Computed values

Pd$_{6}$Si$_{2}$Ge in P$\bar{6}$; GGA-PBE (remark: doubtful: it includes the strain energy of another functional's geometry); formation energy per atom: -0.6 eV/atom
In2GaAs3 in Imm2, (100) surface, 4.2 Å film; PBE+D3 (remark: doubtful: it includes the strain energy of another functional's geometry); specific surface energy: 0.5 J/m2
rutile VO$_{2}$, neutral Va$_{V}$ center, 24-atom cell; LDA; mean radial displacement of the defect's first coordination shell (positive outward): 0.101 Å; maximum host-atom displacement: 0.273 Å
ordered W$_{0.5}$Mo$_{0.5}$SSe in Pm; r²SCAN+D3(BJ); average volume per atom: 19 Å^3/atom
ordered In$_{0.6}$Al$_{0.4}$As$_{0.4}$Sb$_{0.6}$ in Imm2; SevenNet-l3i5 (machine-learned potential); lowest zone-center optical phonon frequency (negative if imaginary): 32.94 cm⁻¹
CsRbSe (cesium rubidium selenide) in P4/nmm; GGA-PBEsol; average volume per atom: 45 Å^3/atom
(110)-oriented tetragonal AgGaS$_{2}$ surface, 6.1 Å film; HSE06@PBE; calculated band gap: 2.9 eV [observed: bulk AgGaS2 (chalcopyrite, I-42d): band gap 2.7 eV (298 K)]
(11$\bar{2}$0)-oriented ordered Hg$_{0.5}$Zn$_{0.5}$Te surface in R3m, 8.9 Å film; GGA-PBEsol; electron affinity: 4.0 eV
Si$_{2}$CGe in R3m, neutral Si$_{Ge}$ center (site 1 of 2), 32-atom cell, from the pure elements; GGA-PBEsol; E$_{form}$: -0.2 eV
(11$\bar{2}$0)-oriented TiTaCAl surface in R3m, 7.7 Å film; GGA-PBE; calculated band gap: 0.0 eV
ScCdInO4 in R3m; LDA (remark: without LO-TO splitting); top zone-centre optical mode: 596 cm⁻¹
Ga$_{2}$HfMoO$_{8}$ (gallium hafnium molybdenum oxide) in Cm; HSE06@PBE; calculated band gap: 3.4 eV
Ge2SSe in Pmc21, sheet, 3 layers; LAK (remark: doubtful); valence band maximum below the vacuum level: 4.7 eV [observed: Ge2SSe (alloy, Pnma): ionisation energy 5.6 eV (XPS)]
(001)-oriented anatase HfO$_{2}$ surface, 10.5 Å film; GGA-PBEsol; average nearest-neighbor distance ⟨d$_{NN}$⟩: 2.049 Å; slab thickness between the outermost nuclei: 8.832 Å; minimum interatomic distance: 2.042 Å
MnFe$_{3}$ intermetallic in Cmmm, (010) surface plane, 7.9 Å film; SevenNet-l3i5 (machine-learned potential); specific surface energy: 1.8 J/m2
(110)-oriented ZrGeSi surface in F222, 6.6 Å film; PET-OMat-S (machine-learned potential); specific surface energy: 1.7 J/m2
Ta$_{2}$O$_{5}$ (tantalum oxide) in Cmmm, (010) surface plane, 19.5 Å film; r²SCAN; electron affinity: 4.5 eV [observed: Ta2O5 (phase not stated): electron affinity 3.3 eV]
ordered AlSe$_{0.5}$S$_{0.5}$ in Pmn2$_{1}$, neutral Se$_{S}$ center, 32-atom cell, from the pure elements; LDA (remark: doubtful: it includes the strain energy of another functional's geometry); E$_{form}$: 0.5 eV
CuNiZn$_{2}$ intermetallic in P4/mmm; PET-OMat-S (machine-learned potential); E$_{mix}$ (ref. CuZn and NiZn, both P4/mmm): -4.318 meV per atom
HfTiN2BrCl in Pm; SevenNet-0+D3(BJ) (machine-learned potential); isotropic shear modulus μ (Hill approximation): 24.81 GPa; Hill-averaged Young's modulus: 61.82 GPa; maximum zone-centre vibrational frequency of the computational cell: 698.6 cm⁻¹; E$_{mix}$ (ref. HfTiN$_{2}$Cl$_{2}$ and HfTiN$_{2}$Br$_{2}$, both P21/m): 1.799 meV per atom; Poisson's ratio (Voigt–Reuss–Hill average): 0.246
(110)-oriented rock-salt BaSe surface, 14.1 Å film; GGA-PBE; average nearest-neighbor distance ⟨d$_{NN}$⟩: 3.222 Å; slab thickness between the outermost nuclei: 11.64 Å; minimum interatomic distance: 3.177 Å
GeCrTe$_{3}$, 2D slab; GGA-PBE; maximum site-projected spin moment: 2.852 μB
Mo$_{3}$SeS$_{2}$Te$_{3}$, 2D slab; rSCAN; electron effective mass m*: 0.60 mₑ
ordered Hf$_{0.5}$Zr$_{0.5}$SSe in Cm; PBE+D3(BJ); average volume per atom: 23 Å^3/atom
4H-ZnS; GGA-PBE; calculated largest energy gap near the Fermi level: 2.249 eV; calculated HOMO-LUMO energy gap ΔE$_{HL}$: 2.249 eV [observed: band gap 3.85 eV (4H)]
(110)-oriented full-Heusler NbFe$_{2}$Al surface, 8.4 Å film; MACE-MPA-0+D3(BJ) (machine-learned potential); specific surface energy: 2.7 J/m2
TlBiCl$_{4}$ (thallium bismuth chloride) in Cmmm, (010) surface plane, 5.1 Å film; LDA; valence band maximum below the vacuum level: 6.7 eV
SnGeH, 2D slab; GGA-PBEsol; electron affinity: 4.6 eV
chalcopyrite CuInSe2 in I-42d, (110) surface, 8.3 Å film; LDA (remark: doubtful: it includes the strain energy of another functional's geometry); specific surface energy: 0.6 J/m2
ordered WS$_{1.25}$Te$_{0.75}$ in P3m1, Ta$_{W}$ center (site 4 of 4), 1 in 12; GGA-PBE (remark: doubtful: it includes the strain energy of another functional's geometry); energy of substitution: -1.4 eV
(001)-oriented B1 InN surface, 18.6 Å film; GGA-PBE (remark: doubtful); D(E) averaged from about 0.2 eV below to about 0.2 eV above E$_{F}$: 0.041 states/eV per atom
(11$\bar{2}$0)-oriented CdMnSeTe surface in R3m, 8.7 Å film; GGA-PBEsol (remark: not the ground state); electron affinity: 4.5 eV